Computed values

crystal	space group	case	theory	remark	result	experiment
CuSnO2	P4mm	-	LDA	-	mean carrier speed at the Fermi energy 3.589 10⁵ m/s	-
rock-salt yttrium arsenide	Fm3̄m, cubic	-	PET-OMat-S (machine-learned potential)	-	Voigt–Reuss–Hill shear modulus 48.53 GPa; modulus of elasticity (Hill average) 119.4 GPa; elastic stiffness c11 173.6 GPa; elastic stiffness c12 23.72 GPa; elastic stiffness c44 36.02 GPa	-
SnPt2Se6	P-3m1	+2% biaxial strain in the (0001) plane	r²SCAN+D3(BJ)	-	DOS within ~0.2 eV of EF 0.115 states/eV per atom; ΔE vs. the undeformed cell 8.797 meV/atom; average in-plane stress (tensile positive) 3.059 GPa	-
NaMoSO	R3m	-1% biaxial strain in the (0001) plane	r2SCAN	-	lattice parameter a 3.070 Å; lattice constant c 19.79 Å; ρ 5.152 g/cm³; average nearest-neighbor distance 2.273 Å; d_min(Mo–first shell) 2.223 Å; largest Mo–ligand distance in the first coordination shell 2.376 Å	-
AuCuSn2	P-31m	+2.4% uniaxial strain along [1-100]	PBEsol	-	volume per atom 20.6 Å^3/atom	-
indium gallium aluminum antimonide In₂GaAlSb₄	Cm, monoclinic	-	revPBE	doubtful: it includes the strain energy of another functional's geometry	E_form -0.13 eV per atom	-
aluminum indium gallium oxide AlInGa₂O₆	P3̄m1, trigonal	-	PBEsol	-	elastic stiffness c13 125.5 GPa; elastic stiffness c33 310.1 GPa; elastic stiffness c44 99.29 GPa; ν (Hill average) 0.331; longitudinal sound velocity vl (polycrystalline) 7.134 km s⁻¹; isotropic aggregate VS 3.585 km s⁻¹	-
galena (lead sulfide)	Fm3̄m, cubic	-1.2% uniaxial strain parallel to [001]	PBEsol	without LO-TO splitting	highest optical phonon frequency at Γ 99 cm^-1	unstrained PbS (Fm-3m): highest zone-centre phonon 65.04 cm⁻¹ (300 K, zone-centre TO phonon)
TaW2MoS8	Pmm2	+0.8% uniaxial strain along [100]	GFN1-xTB (tight binding)	-	DOS within ~0.4 eV of EF 0.282 states/eV per atom; ΔE vs. the undeformed cell 0.622 meV/atom; uniaxial stress (+ tensile, − compressive) 1.303 GPa	-
InAl₂NP₂	I4̄m2, tetragonal	-	PBE	-	volume per atom 18.2 Å^3/atom	-
Ca3In	Fm-3m	+2% biaxial strain in the (001) plane, other dimensions held	SCAN	-	calculated Eg 0.00 eV	-
AgInSTe	I2₁2₁2₁, orthorhombic	-1.5% uniaxial strain parallel to [010]	PBE+D3	-	volume per atom 28.6 Å^3/atom	-
TaMo3N4	P2/m	-	LDA	-	DOS within ~0.2 eV of EF 0.484 states/eV per atom	-
actinium silicide Ac₃Si	P6₃/mmc, hexagonal	-	PET-OMat-S (machine-learned potential)	-	volume per atom 34.2 Å^3/atom	-
thorium technetium silicide ThTc₂Si₂	I4/mmm, tetragonal	+0.8% (001) biaxial strain	r2SCAN	-	DOS within ~0.2 eV of EF 0.774 states/eV per atom; average in-plane stress (tensile positive) 1.614 GPa	-
anti-K2NiF4-type Ca₄Sb₂O	-	-	PBEsol	without LO-TO splitting	highest optical phonon frequency at Γ 346 cm^-1	-